Computed values

Formula & Symmetry & System & Functional & Remark & Result & measured \\
\hline
WSSe & Imm2 & sheet, 2 layers & rev-vdW-DF2 & doubtful & CBM effective mass 0.49 m_e & - \\
TaNbO5 & Pmn21, orthorhombic & - & DFT (PBEsol) & - & Ta2O5–Nb2O5 mixing energy (Pmmn endmembers as reference) 1.029 meV/atom & - \\
hcp Ru & P63/mmc & (0001) surface, 17.2 Å film & DFT (PBE) & - & mean nearest-neighbour distance 2.628 angstrom; film thickness t from the outermost nuclear positions 14.90 angstrom; minimum interatomic distance 2.596 angstrom & - \\
NiFeSb & R3m & - & vdW-DF & - & computed energy separation between the highest filled and lowest empty states 0.083 eV & - \\
Hf2VSe6 & C2/m & sheet, 2 layers & PBE+D3(BJ) & - & electron work function 5.43 eV & - \\
boron monophosphide & P63/mmc, hexagonal & neutral P monovacancy, 48-atom cell & DFT-LDA & - & computed energy separation between the highest filled and lowest empty states 0.000 eV & - \\
SnO2 & I-42d & (110) surface, 10.3 Å film & PBE+D3(BJ) & - & conduction band minimum below the vacuum level 6.09 eV & SnO2 (P42/mnm): electron affinity = 4.3 eV \\
Ga3Te2Se & - & ultrathin sheet & DFT (PBEsol) & doubtful & conduction band minimum below the vacuum level 3.48 eV & - \\
rock-salt mercury(II) telluride & - & - & DFT-LDA & - & average volume per atom 26.4 Å³ per atom & HgTe (F-43m): volume = 33.70 Å³/atom (diffraction) \\
InGa2Sb3 & I-4m2 & - & r2SCAN+rVV10 & doubtful: it includes the strain energy of another functional's geometry & formation energy from the elements -0.18 eV/atom & - \\
scheelite-type hafnium(IV) silicate & I41/a, tetragonal & - & DFT (PBEsol) & - & computed smallest valence-to-conduction band gap at the same k-point 5.045 eV & - \\
YZrCl2 & R3m & sheet, 1 layer & r2SCAN+D3(BJ) & - & formation energy from the elements -1.58 eV/atom & - \\
Mg2SnSiO6 & R3, rhombohedral & - & DFT (PBEsol) & doubtful & harmonic average of the effective mass of holes over crystal directions 2.070 m_e & - \\
ScAlN2 & P3m1 & (11-20) surface, 10.0 Å film & DFT (PBEsol) & - & mean nearest-neighbour distance 1.905 angstrom; film thickness t from the outermost nuclear positions 8.595 angstrom; minimum interatomic distance 1.811 angstrom & - \\
SrFCl & P63/mmc & (11-20) surface, 8.2 Å film & PBE+D3 & - & IP 6.75 eV & - \\
IrCoSi2(001) surface & P21, monoclinic & 13.7 Å film & PW91 & doubtful: it includes the strain energy of another functional's geometry & specific surface energy 1.58 J/m2 & - \\
YScInN3(010) surface & Imm2, orthorhombic & 7.1 Å film & PW91 & doubtful: it includes the strain energy of another functional's geometry & specific surface energy 0.98 J/m2 & - \\
MnFeNi2(100) surface & I-4m2, tetragonal & 3.6 Å film & MEAM (force field) & - & specific surface energy 1.98 J/m2 & - \\
half-Heusler ScAuSn & F-43m, cubic & - & DFT (r2SCAN) & - & average volume per atom 22.5 Å³ per atom & volume = 22.04 Å³/atom (diffraction) \\
CsKH6SnO6 & R3 & - & MACE-MPA-0 (machine-learned potential) & - & bulk modulus B_0 25 GPa & - \\
CoAl5 & P2/m, monoclinic & neutral Co monovacancy, under +2% of biaxial strain in the (001) plane ({111} on the underlying cubic axes), 24-atom cell & DFT (PBE) & - & mean outward relaxation of the nearest neighbours around the defect 0.051 angstrom; maximum host-atom displacement Δr_max 0.170 angstrom & - \\
theta-aluminium oxide(100) surface & - & 17.4 Å film & HSE06@PBE & - & computed VBM–CBM gap 6.05 eV & bulk Al2O3 (θ, C2/m): band gap = 7.4 eV \\
B2 WMo & Pm-3m & (110) surface, 13.3 Å film & DFT (PBEsol) & - & average DOS within approximately ±0.2 eV of the Fermi level 0.655 states/eV per atom & - \\
TiSiC2(11-20) surface & R3m, rhombohedral & 6.4 Å film & DFT (PBE) & - & specific surface energy 1.91 J/m2 & - \\